First-principles data

## MnNiS₂ [P4̄m2]
rev-vdW-DF2 results
mean atomic volume: 16.1 Å³/atom

## Ag₂SnAs₂ [P3̄m1]
SevenNet-0 (machine-learned potential) results
mean atomic volume: 22.6 Å³/atom

## YScN₂ [P4/mmm], superlattice with a 1 + 1 repeat
MS-B86bl results
mean atomic volume: 13.3 Å³/atom

## TiSnO₄ [Pca2₁], superlattice with a 2 + 2 repeat
rigid-ion Morse (force field) results
mean atomic volume: 11.1 Å³/atom

## Ba₂SrMgSe₂S₂ [P2/m], superlattice with a 2 + 2 repeat
MACE-MPA-0 (machine-learned potential) results
mean atomic volume: 29.8 Å³/atom

## ordered Cr₄In₀.₅Ga₀.₅ [P4/m], superlattice with a 1 + 1 repeat
r2SCAN-L results
remark: not the ground state; doubtful
mean atomic volume: 12.4 Å³/atom

## ZnGePSb [Cc]
DFT (PBEsol) results
mean atomic volume: 23.5 Å³/atom

## Ti4CdAu [Pmmn], 2 + 2 superlattice
r2SCAN meta-GGA results
mean atomic volume: 17.5 Å³/atom

## TiPtSi [Pnma]
DFT (PBEsol) results
mean atomic volume: 14.5 Å³/atom

## SrLiP [P6̄m2]
HSE06 hybrid DFT results
mean atomic volume: 22.3 Å³/atom

## LaCePt8 [P4/nmm], 2 + 2 superlattice
LDA+SOC results
mean atomic volume: 17.9 Å³/atom

## wurtzite GaN [P63mc]
vdW-DF-cx results
mean atomic volume: 11.7 Å³/atom
measured: volume 11.52 Å³/atom (diffraction)

## Ta₄WRu₃ [P4/mmm]
DFT (PBEsol) results
mean atomic volume: 15.7 Å³/atom

## GeSeS [Pc], superlattice with a 1 + 1 repeat
HSE06+D3 results
mean atomic volume: 27.8 Å³/atom

## Al₂Te₃ [I4₁md]
r2SCAN meta-GGA results
mean atomic volume: 35.9 Å³/atom

## TiVB2 [P21/m], 4 + 4 superlattice
r2SCAN meta-GGA results
mean atomic volume: 9.8 Å³/atom

## ordered BiSeI₀.₅Cl₀.₅ [P3m1], superlattice with a 1 + 1 repeat
optPBE-vdW results
mean atomic volume: 33.8 Å³/atom

## CaCl2 [P42/mnm]
WC results
mean atomic volume: 28.1 Å³/atom
measured: CaCl2 (Pnnm): volume 28.09 Å³/atom (diffraction)

## hexagonal close-packed Lu
SevenNet-0 (machine-learned potential) results
mean atomic volume: 29.5 Å³/atom
measured: volume 29.69 Å³/atom (diffraction)

## HfTiWAl₂Ga [Cm], superlattice with a 1 + 1 repeat
rMS-RPBEl results
mean atomic volume: 16.7 Å³/atom

## PtSeS [P3m1]
rev-vdW-DF2 results
mean atomic volume: 19.2 Å³/atom

## MgHfZrIn [Pmmm], superlattice with a 2 + 2 repeat
DFT (PBEsol) results
mean atomic volume: 20.9 Å³/atom

## Ta4VW [Pmmm], 1 + 1 superlattice
PET-OMAD-S (machine-learned potential) results
mean atomic volume: 16.6 Å³/atom

## Sc₄Ag₂MgCu [Amm2], superlattice with a 1 + 1 repeat
r2SCAN meta-GGA results
mean atomic volume: 19.9 Å³/atom

## Sc₃BiSbTe [P2/c], superlattice with a 2 + 2 repeat
DFT (PBEsol) results
mean atomic volume: 25.0 Å³/atom

## InS [Fm3̄m]
HSE06 hybrid DFT results
mean atomic volume: 22.3 Å³/atom
measured: InS (Pnnm): volume 23.29 Å³/atom (diffraction)

## FrKAg₂Te₂ [P3̄m1]
r2SCAN meta-GGA results
mean atomic volume: 35.3 Å³/atom

## HfTiPd2Ni2Al2 [P-4m2], 1 + 1 superlattice
MACE-MPA-0 (machine-learned potential) results
mean atomic volume: 14.7 Å³/atom

## ordered Hf₀.₅Zr₀.₅NiAuAl [P3m1], superlattice with a 3 + 3 repeat
PET-OMat-S (machine-learned potential) results
mean atomic volume: 16.6 Å³/atom

## ZnHg2TeSe2 [Cmc21]
SG4 results
mean atomic volume: 28.4 Å³/atom

## BaNiS₃ [P6₃/mmc]
HSE06 hybrid DFT results
mean atomic volume: 21.7 Å³/atom

## Li₂WS₃ [R3̄c]
DFT (PBEsol) results
mean atomic volume: 14.9 Å³/atom